{"compound": "Te5Se", "space_group": "C2", "system": "(100) surface, 5.9 Å film", "method": "HSE06", "calculated smallest direct gap [eV]": 1.166}
{"compound": "Nb2CSn MAX phase", "space_group": "P6_3/mmc", "system": "neutral interstitial C (C_i), 32-atom supercell, referenced to the pure elements", "method": "PBEsol", "formation energy [eV]": 3.02}
{"compound": "Mn2STe(11-20)", "space_group": "R3m", "system": "6.3 Å thick layer", "method": "PBE", "work function [eV]": 4.95}
{"compound": "Ba3B6SnGeO16", "space_group": "P1", "method": "PBEsol", "formation energy [eV/atom]": -2.53}
{"compound": "Au5Pt", "space_group": "C2/m", "method": "PBE", "volume [Å³/atom]": 17.5}
{"compound": "Mn2SeTe(11-20)", "space_group": "R3m", "system": "4.2 Å thick layer", "method": "PBEsol", "remark": "not the ground state", "mean distance to the nearest neighbour [Å]": 2.501, "distance between the film's outermost nuclei [Å]": 2.834, "shortest distance between two atoms [Å]": 2.450}
{"compound": "α-HAlO2", "method": "AM05", "calculated smallest direct gap [eV]": 5.968}
{"compound": "MgO", "space_group": "Fm-3m", "system": "(110) surface, 9.0 Å film", "method": "MS2", "calculated band gap [eV]": 2.23, "experiment": "bulk MgO (rock salt, Fm-3m): band gap 7.7 eV"}
{"compound": "W2MoSi6", "space_group": "C222", "system": "(001) surface, 13.2 Å film", "method": "PBEsol", "work function [eV]": 4.34}
{"compound": "TiZr3Se8", "space_group": "Pmm2", "method": "PBE+D3(BJ)", "volume [Å³/atom]": 25.0}
{"compound": "diamond-cubic Ge(111)", "system": "slab thickness 13.3 Å, H-passivated", "method": "SevenNet-l3i5 (machine-learned potential)", "surface energy relative to the bulk and H2 molecules [J/m²]": 0.347}
{"compound": "ZnCd2SSe2(100)", "space_group": "I-4m2", "system": "10.5 Å thick layer", "method": "PBE", "electron affinity [eV]": 4.33}
{"compound": "In2SeS", "space_group": "P-3m1", "system": "sheet, 1 ML", "method": "r²SCAN+D3(BJ)", "remark": "doubtful", "ionization energy [eV]": 6.57}
{"compound": "SnPb4S4Te", "space_group": "Cm", "system": "neutral Pb vacancy (VPb) (site 1 of 4), simulation box of 30 atoms", "method": "PBEsol", "mean outward shift of the defect site's first shell of neighbours [Å]": 0.054, "largest shift of a host atom [Å]": 0.177}
{"compound": "CdHgSeTe(11-20)", "space_group": "R3m", "system": "9.1 Å thick layer", "method": "Stillinger-Weber (force field)", "surface energy [J/m2]": 0.56}
{"compound": "rock-salt HfN", "system": "S at the N position (SN), site fraction 1/16", "method": "PBEsol", "substitution energy [eV]": 2.99}
{"compound": "strontianite (SrCO3)", "method": "SevenNet-0 (machine-learned potential)", "volume [Å³/atom]": 13.5, "experiment": "volume 12.76 Å³/atom (diffraction)"}
{"compound": "Ge2N2O(010)", "space_group": "Cmc2_1", "system": "8.8 Å thick layer", "method": "LDA", "electron affinity [eV]": 5.21}
{"compound": "NbSi2C3(11-20)", "space_group": "P3m1", "system": "6.3 Å thick layer", "method": "r²SCAN", "calculated band gap [eV]": 0.23}
{"compound": "SnGeSe2", "space_group": "P21/m", "system": "sheet, 1 layer", "method": "LDA", "electron affinity [eV]": 4.45}
{"compound": "AlGaIn2N4(11-20)", "space_group": "P3m1", "system": "8.4 Å thick layer", "method": "HSE06@PBE", "ionization energy [eV]": 6.11}
{"compound": "GeSb2Te4(10-11)", "space_group": "R-3m", "system": "11.0 Å thick layer", "method": "PBEsol", "work function [eV]": 4.37}
{"compound": "Hg2ZnTe3", "space_group": "Imm2", "system": "(010) surface, 13.8 Å film", "method": "HSEsol", "electron affinity [eV]": 4.26}
{"compound": "SnTiBa2O6", "space_group": "Amm2", "system": "neutral Ba vacancy (VBa), simulation box of 30 atoms", "method": "PBEsol", "mean outward shift of the defect site's first shell of neighbours [Å]": 0.064, "largest shift of a host atom [Å]": 0.115}
{"compound": "In2Se5", "system": "sheet", "method": "HSE06@PBE", "electron affinity [eV]": 3.94}
{"compound": "orthorhombic perovskite TiCaO3(001)", "system": "5.3 Å thick layer", "method": "PBE", "remark": "doubtful: it includes the strain energy of another functional's geometry", "surface energy [J/m2]": 0.85}
{"compound": "AuCuSn2", "system": "(10-10) film, about 7 Å thick, with In for the outermost Sn", "method": "PBE", "density of states within about 0.2 eV of the Fermi level [states/eV per atom]": 0.456}
{"compound": "Ta2V3CN4", "space_group": "I4/mmm", "system": "(110) surface, 6.3 Å film", "method": "r²SCAN", "work function [eV]": 3.20}
{"compound": "PtAsBr", "space_group": "P3m1", "system": "sheet, 3L", "method": "PBE+D3(BJ)", "mean distance to the nearest neighbour [Å]": 2.550, "height between the outermost atoms [Å]": 14.96, "mean spacing of the layers [Å]": 5.952}
{"compound": "WC-type ZrTe", "method": "LDA", "volume [Å³/atom]": 23.1, "experiment": "volume 23.63 Å³/atom (diffraction)"}
{"compound": "WSSe", "system": "sheet", "method": "MS2", "remark": "doubtful", "electron affinity [eV]": 3.52}
{"compound": "TiSiN2O", "space_group": "Cc", "system": "(010) surface, 5.8 Å film", "method": "PBEsol", "surface energy [J/m2]": 1.59}